First-principles data

TaNb2SiGe5 (space group C2), -1.2% isotropic strain within the (001) plane by DFT (r2SCAN) -> volume 16 Å³/atom
9R Li (space group R-3m) by DFT (LDA) -> density of states within about 0.2 eV of the Fermi level 0.486 states/eV per atom, mean Fermi velocity 7.613 10⁵ m/s, shear modulus (Hill average) 7.19 GPa, Young's modulus (Hill average) 18.74 GPa, energy relative to the bcc structure -4.53 meV/atom, Poisson's ratio (Hill average) 0.304; vs measured: Li (bcc, Im-3m): Young's modulus = 11.7 GPa, Poisson's ratio = 0.36 (polycrystal, derived from measured elastic moduli); Li (β (bcc, A2), Im-3m): shear modulus = 4.2 GPa
LaBiIn2O6 (space group Pmn21) by DFT (r2SCAN) (remark: doubtful) -> hole mass (harmonic mean over directions) 5.600 m_e
Zn6S2Se3Te (space group Pm) by DFT (r2SCAN) -> hole mass (harmonic mean over directions) 0.343 m_e
MgO (space group R3m), on the lattice of ZnO by MVS -> computed smallest direct gap 4.641 eV; vs measured: unstrained MgO (Fm-3m): band gap = 7.8 eV
TaV2Mo2Si10 (space group I4/mmm) by MACE-MPA-0 (machine-learned potential) -> lowest optical phonon at the zone centre (negative if imaginary) 67.15 cm⁻¹
SnK2SeTe (space group P21/m) by PET-OMat-S (machine-learned potential) -> volume 41 Å³/atom
Zn3MgC4N8 (space group R-3m) by DFT-PBEsol -> computed band gap 1.9 eV
Fe7Rh3PdNi3 (space group P4mm) by DFT-PBEsol -> density 9.788 g/cm³, mean distance to the nearest neighbour 2.521 Å, lattice constant a 2.586 Å, lattice constant c 24.91 Å, mean distance from the Rh site to its 12 nearest neighbours 2.589 Å
GeBi2Te4 (space group R-3m), +1% isotropic strain within the (10-10) plane by TASK -> computed smallest direct gap 1.187 eV; vs measured: unstrained GeBi2Te4 (R-3m): band gap = 0.2 eV
O'3-sodium nickel oxide (space group C2/m), +0.75% isotropic strain within the (001) plane by DFT (LDA) -> net moment 0.2 μB/atom
hexagonal cadmium telluride by PET-OMat-S+D3(BJ) (machine-learned potential) -> shear modulus (Hill average) 12.22 GPa, Young's modulus (Hill average) 33.33 GPa, elastic constant C11 57.72 GPa, elastic constant C12 35.14 GPa, elastic constant C13 27.88 GPa, elastic constant C33 68.49 GPa; vs measured: CdTe (F-43m): shear modulus = 14.2 GPa; CdTe (cubic, F-43m): Young's modulus = 36.52 GPa
SnPb2STeSe (space group Cmcm) by DFT-PBEsol -> energy of formation -0.4 eV/atom
PdCo3Mn (space group Imm2) by hybrid DFT (HSE06) (remark: doubtful: the result may owe much to the strain of another method's geometry) -> net moment 2.0 μB/atom
anatase TiO2 (space group I41/amd), +1.12% shear strain between [001] and [100] by DFT (r2SCAN) -> hole mass (harmonic mean over directions) 1.472 m_e, energy relative to the unstrained cell 0.233 meV/atom, shear stress 0.583 GPa; vs measured: unstrained TiO2 (anatase, I41/amd): hole mass = 0.8 m_e (298 K)
SnCaCl4 (space group C2/m) by r2SCAN+rVV10 (remark: doubtful) -> hole mass (harmonic mean over directions) 1.099 m_e
NbTaC2 (space group P3m1), in the TaNbN2 lattice by DFT (r2SCAN) -> mean distance to the nearest neighbour 2.044 Å, mean distance from the C site to its 4 nearest neighbours 2.058 Å
C20H20F6O4PS12 (space group P-1), uniaxial strain ε = -1.5% along [010] by r2SCAN+D4 -> density of states within about 0.4 eV of the Fermi level 0.068 states/eV per atom
GeSi5 (space group P2/c) by DFT (LDA) -> hole mass (harmonic mean over directions) 0.202 m_e
In2Co4Y2La (space group C2/m) by DFT-PBEsol (remark: doubtful: the average over energy may be far from the value at the Fermi level itself, and can even change the other way) -> density of states within about 0.2 eV of the Fermi level 0.934 states/eV per atom
GaAlP2Te4Se4 (space group P1), uniaxial strain ε = +1% along [100] by DFT-PBEsol -> mean electron mass 0.64 m_e
BiSrK (space group P4/nmm) by DFT-PBEsol -> volume 45 Å³/atom
Ta2NaCsO6 (space group Amm2) by DFT-PBEsol -> volume 13 Å³/atom
titanium monosulfide (space group P-6m2), under 16 GPa by GFN1-xTB (tight binding) -> volume 14 Å³/atom; vs measured: TiS (R-3m) at ambient pressure: volume = 14.86 Å³/atom (diffraction)